{"formula": "MnSb2O6", "sg": "P-31m", "xc": "LDA", "largest local magnetic moment (spin contribution) [Bohr magnetons]": 4.366, "measured": "MnSb2O6 (P321): ordered moment = 4.12 μB (for Mn, 6 K, neutron powder diffraction)"}
{"formula": "Sb2 Sr1 Zn2", "sg": "P-3m1", "case": "+1.2% uniaxial strain parallel to [1-100]", "xc": "PET-MAD-S 1.6 (machine-learned potential)", "E_strain [meV atom⁻¹]": 0.879, "longitudinal stress in uniaxial tension (+) or compression (−) [GPa]": 0.875}
{"formula": "Ga3 In2 P4 Sb1", "sg": "Cm", "xc": "r²SCAN", "mh* (harmonic average over directions) [m₀]": 0.167}
{"formula": "tetragonal TaRu", "xc": "r²SCAN", "mean density of states in a window of roughly ±0.2 eV centred on EF [states/eV per atom]": 0.926, "mean magnitude of the group velocity on the Fermi surface [10⁵ m/s]": 5.089}
{"formula": "Hf5 S2 Zr1", "sg": "C2", "xc": "BEEF-vdW", "mean density of states in a window of roughly ±0.2 eV centred on EF [states/eV per atom]": 0.666}
{"formula": "Au1 Co1 In6 Ni1 Pd1", "sg": "Pm", "case": "-3% isotropic strain within the (001) plane", "xc": "PBEsol", "volume [Å3/atom]": 18.5}
{"formula": "Ba2 Hg1 S3", "sg": "Pnma", "xc": "r2SCAN+rVV10", "mh* (harmonic average over directions) [m₀]": 0.745}
{"formula": "Mg1 Zn1 Zr1", "sg": "P4/nmm", "xc": "r2SCAN+rVV10", "ΔEf [eV per atom]": -0.14}
{"formula": "Au1 Co4 Ta1", "sg": "F-43m", "xc": "LDA", "mean density of states in a window of roughly ±0.2 eV centred on EF [states/eV per atom]": 1.444, "spin polarization ratio near the Fermi energy [%]": -57.08, "largest local magnetic moment (spin contribution) [Bohr magnetons]": 0.643}
{"formula": "Ba1 Ge2 Ir1 Pt1", "sg": "I-4m2", "xc": "MACE-MPA-0 (machine-learned potential)", "volume [Å3/atom]": 22.5}
{"formula": "Ag1 Ga1 Mg1 Se3", "sg": "Cm", "xc": "PET-OMat-S+D3(BJ) (machine-learned potential)", "Hill-averaged shear modulus GH [GPa]": 13.19, "Hill Young's modulus EH [GPa]": 36.53, "polycrystalline Poisson's ratio ν (Hill average)": 0.385, "polycrystalline longitudinal sound velocity [km/s]": 3.819, "speed of sound (shear waves, polycrystal) [km/s]": 1.653, "Debye temperature derived from elastic moduli [K]": 189.7}
{"formula": "H2 La1 O4 Yb1", "sg": "Pm", "case": "(100) plane strained biaxially by -2.4%, remaining dimensions unchanged", "xc": "HSE06", "average nearest-neighbor distance [Å]": 1.607, "min. Yb–1NN distance [Å]": 2.210, "longest Yb bond length in the first coordination shell [Å]": 2.404}
{"formula": "In1 Sb4 Sc1 Y2", "sg": "I-4m2", "xc": "PBEsol", "ΔEf [eV per atom]": -0.73}
{"formula": "CSe2 (carbon diselenide)", "sg": "P42/mnm", "case": "at a pressure of 4 GPa, P41212 starting geometry", "xc": "SCAN", "remark": "doubtful: it includes the strain energy of another functional's geometry", "enthalpy difference with respect to the P42/mnm structure [meV atom⁻¹]": -1.22}
{"formula": "O6 Th1 Ti1 Zr1", "sg": "Cm", "xc": "HSE06", "min. Th–1NN distance [Å]": 2.308, "longest Th bond length in the first coordination shell [Å]": 2.356}
{"formula": "Mn1 Pt1", "sg": "P4/mmm", "xc": "WC", "net magnetic moment μ [μB per atom]": 0.00}